Calculated properties

DFT (PBE) predicts that orthorhombic Ca2In2O5 in Ima2 (ε_biax = -0.5% in the (001) plane) has a computed Eg (direct) of 1.053 eV.

hybrid DFT (HSE06) gives triclinic Zr2HfTiO8 in P1 (ε_biax = +1% in the (100) plane) a computed Eg (direct) of 4.661 eV.

GW (G0W0 from PBEsol) predicts that cubic SnSi7 in P-43m has a computed Eg (direct) of 0.607 eV.

DFT (PBE) predicts that monoclinic Sn3Si5 in C2/c (uniaxial [100] strain of -2.4%) has a computed Eg (direct) of 0.503 eV.

DFT (PBE) predicts that tetragonal PbCaTi2O6 in P4/mmm has a computed Eg (direct) of 1.633 eV.

PBE0@PBE predicts that In3AlN4 in Pm (+1% uniaxial strain along [100]) has a computed Eg (direct) of 1.918 eV.

rev-vdW-DF2 predicts that orthorhombic BePbF4 in Pnma (under an applied pressure of 2 GPa) has a computed Eg (direct) of 5.183 eV.

GW (G0W0 from PBE) predicts that zinc-blende ZnS has a computed Eg (direct) of 3.322 eV. As measured, it has a band gap of 3.68 eV (zincblende, 300 K).

GW (G0W0 from PBE) gives orthorhombic AlNbO4 in Cmmm (under uniaxial strain of +3% in the [001] direction, other dimensions fixed) a computed Eg (direct) of 3.121 eV.

HSE06@PBE predicts that AlPO4 in I-4 (-1.5% biaxial strain in the (001) plane) has a computed Eg (direct) of 7.744 eV.

HSE06@PBE gives rock-salt ZnO (+1.6% biaxial strain parallel to (001), zero out-of-plane strain) a computed Eg (direct) of 3.483 eV. In the lab, unstrained ZnO (hexagonal, P63mc) shows a band gap of 3.3 eV.

GW (G0W0 from PBEsol) predicts that hexagonal InGaSe2 in P-6m2 has a computed Eg (direct) of 1.161 eV.

GW (G0W0 from PBE) predicts that calcite-type MgCO3 (ε_biax = +3% in the (0001) plane) has a computed Eg (direct) of 8.480 eV.

HSE06@PBE gives monoclinic PbCd2S3 in Cc (under uniaxial strain of -3.6% in the [010] direction, other dimensions fixed) a computed Eg (direct) of 2.626 eV.

GW (G0W0 from PBE) gives w-BN (shear strain of +3.38% between the [1-100] and [11-20] directions) a computed Eg (direct) of 9.947 eV. When BN (hexagonal layered, P63/mmc) is measured, the smallest direct gap is 6.36 eV (film, 300 K, photocurrent excitation spectroscopy).

HSEsol predicts that rhombohedral Bi2Te2S in R-3m has a computed Eg (direct) of 0.386 eV. Experiment gives it a band gap of 0.22 eV (polycrystal, from the Seebeck coefficient against temperature).

DFT (PBE) predicts that 2H-GaP (ε_biax = +0.75% in the (0001) plane) has a computed Eg (direct) of 1.162 eV. Measurements on GaP (wurtzite, P63mc) find a band gap of 2.13 eV (nanostructure, 4 K).

GLLB-SC gives a 2D sheet of SnGeBi4Te8 (uniaxial strain εyy = +3%, y in-plane and ⊥ shortest lattice vector) a computed Eg (direct) of 1.349 eV.

hybrid DFT (HSE06) gives cubic Cs4I3Br in Im-3m (under an applied pressure of 3 GPa) a computed Eg (direct) of 4.819 eV.

HSE03 gives Rb2TiF6 in P-3m1 a computed Eg (direct) of 6.657 eV.

hybrid DFT (HSE06) gives monoclinic TiGe2O6 in C2 (lattice parameters set to TiSi2O6 values) a computed Eg (direct) of 6.158 eV.

DFT (LDA) predicts that trigonal Cd3Zn3S5Te in P3m1 (remark: doubtful: the gap is so narrow that the bands may be crossed or inverted) has a computed Eg (direct) of 0.063 eV.

DFT (PBEsol) predicts that monoclinic ScGaO3 in C2/m has a computed Eg (direct) of 4.079 eV.

GW (G0W0 from LDA) predicts that wurtzite BeS in P63mc (at 20 GPa) has a computed Eg (direct) of 6.728 eV.